Calculated properties

Compound, Symmetry, Case, Theory, Remark, Result, experiment
ordered PtGe₀.₁₂₅Si₀.₈₇₅, Pm, ε_biax = +3% in the (100) plane, SevenNet-0 (machine-learned potential), -, volume 15.9 Å³ per atom, -
SnPb2Sb2Te6, R3m, -, DFT-LDA, -, density of states within about 0.4 eV of the Fermi level 0.236 states/eV per atom, -
ZrGeO₄ (zirconium germanate), Pmn2₁, -, rigid-ion Morse (force field), -, shear modulus (Hill average) 120.8 GPa; Young's modulus (Hill average) 315.3 GPa; Poisson's ratio (Hill average) 0.305; longitudinal speed of sound in a polycrystal 8.700 km/s; transverse speed of sound in a polycrystal 4.606 km/s; elastic Debye temperature 687.6 K, -
Nb₂Pt₂S₄Te₃Se, -, ultrathin sheet, GGA-PBE, -, density of states within about 0.2 eV of the Fermi level 0.571 states/eV per atom, -
Rb2PbCdCl6, P4/mmm, at 4.5 GPa, GGA-PBE, -, volume 29.8 Å³ per atom, -
Zn₂InAl₃O₈, R3̄m, -, HSE06 hybrid DFT, -, calculated band gap 4.56 eV, -
LuS, P63/mmc, -, PET-MAD-S 1.6 (machine-learned potential), -, formation energy -2.01 eV per atom, "LuS (Fm-3m): formation enthalpy = -2.159 eV/atom (powder, 298 K, Knudsen effusion mass spectrometry with Gibbs-Duhem integration)"
GeBi₂Te₄, -, "ultrathin sheet, +1.6% in-plane uniaxial strain perpendicular to the shortest lattice vector, other dimensions fixed", PW91, -, hole mass (harmonic mean over directions) 0.645 m_e, -
BaSiCS, -, "sheet, on the lattice of PbSiCS", HSE06 hybrid DFT, doubtful, electron affinity 4.92 eV, -
In₃P₂As, P3m1, -, HSE06 hybrid DFT, -, calculated smallest direct gap 0.831 eV, -
ZrGe3O8, Pmmm, -, GGA-PBEsol, -, volume 10.4 Å³ per atom, -
Mo₂Ru₃Co, Cm, "[010] axis strained by +2.4%, remaining dimensions unchanged", GGA-PBE, -, mean distance to the nearest neighbour 2.641 Å; shortest distance from Co to its first shell of neighbours 2.627 Å; longest distance from Co to its first shell of neighbours 2.810 Å, -
MgZr₂O₅, Cmcm, "(001) in-plane biaxial strain of +1.5%, no out-of-plane cell relaxation", HSE06@PBE, -, calculated smallest direct gap 6.458 eV, -
zincblende cadmium telluride, -, ε_biax = -0.75% in the (001) plane, r²SCAN+D3(BJ), -, "energy relative to the unstrained cell 0.506 meV/atom; mean in-plane stress, positive in tension -0.305 GPa", -
HfZrS₂Se₂, P3̄m1, ε_biax = +1% in the (0001) plane, PBE+D3(BJ), -, calculated smallest direct gap 0.978 eV, -
CuAlSiSe₄, I4̄, -, GGA-PBEsol, -, calculated smallest direct gap 1.598 eV, -
Nb₆Fe₁₆Si₇, Fm3̄m, -, GGA-PBE, -, magnetic moment 0.00 μB per atom, -
TaMoS₂Te₂, P6̄m2, "[0001] axis strained by +1.6%, remaining dimensions unchanged", SCAN, -, calculated band gap 0.00 eV, -
PF₅ (phosphorus pentafluoride), P6₃/mmc, using the AsF₅ cell parameters, r²SCAN+D3(BJ), -, mean distance to the nearest neighbour 1.559 Å; mean distance from the P site to its 5 nearest neighbours 1.562 Å, -
ordered W₀.₅Mo₀.₅O₃, -, "ultrathin sheet, isotropic in-plane strain of -1.6%", GGA-PBEsol, -, mean distance to the nearest neighbour 1.792 Å; height between the outermost atoms 6.456 Å; shortest distance from W to its first shell of neighbours 1.700 Å; longest distance from W to its first shell of neighbours 1.919 Å, -
AlVC₂, P6₃mc, -, GGA-PBEsol, -, formation energy 0.16 eV per atom, -
MgCo3O4, P2/m, -2.4% uniaxial strain along [010], GGA-PBEsol, -, longest distance from Mg to its first shell of neighbours 2.081 Å; mean transverse strain 0.680 %, -
HfNbN₂, P6̄m2, -, GGA-PBEsol, -, formation energy -1.61 eV per atom, -
Cr₂As₂O₇, C2/m, -, PBE+U, -, lattice constant a 7.325 Å; lattice constant b 8.746 Å; lattice constant c 4.959 Å; β of the conventional cell 108.7 °, -
NiAgPt2, R-3m, -, EAM (force field), -, elastic constant C44 40.58 GPa; Poisson's ratio (Hill average) 0.370; longitudinal speed of sound in a polycrystal 3.995 km/s; transverse speed of sound in a polycrystal 1.817 km/s; elastic Debye temperature 252.3 K, -
Cs₂AgScF₆, Fm3̄m, using the Cs₂AgGaF₆ cell parameters, GGA-PBE, -, Poisson's ratio (Hill average) 0.358; longitudinal speed of sound in a polycrystal 4.016 km/s; transverse speed of sound in a polycrystal 1.890 km/s; elastic Debye temperature 241.8 K, -
LaCuS2, P21/c, "+2% uniaxial strain along [010], other dimensions held", GGA-PBE, -, "hole mass (harmonic mean over directions) 0.513 m_e; energy relative to the unstrained cell 3.460 meV/atom; uniaxial stress, positive in tension 2.556 GPa", -
Ge₂ScSbTe₅, Cm, -, rev-vdW-DF2, -, volume 31.0 Å³ per atom, -
PdNi, R3̄m, ε_biax = -1% in the (0001) plane, GGA-PBEsol, -, "density of states within about 0.2 eV of the Fermi level 1.573 states/eV per atom; mean Fermi velocity 2.984 10⁵ m/s; spin polarisation near the Fermi level -75.55 %; largest spin moment on one atom 0.839 μB; energy relative to the unstrained cell 3.429 meV/atom; mean in-plane stress, positive in tension -4.123 GPa", -
Ru2PtNi, P3m1, -, GGA-PBE, -, "resistivity times mean free path, ρλ (along c) 7.266 10⁻¹⁶ Ω m²", -
rocksalt lithium bromide, -, P = 0.5 GPa, TPSS, -, electron effective mass 0.34 electron masses, -
K8SeS3, Pm-3m, -, PBE+D3(BJ), without LO-TO splitting, highest zone-center phonon 182 cm⁻¹, -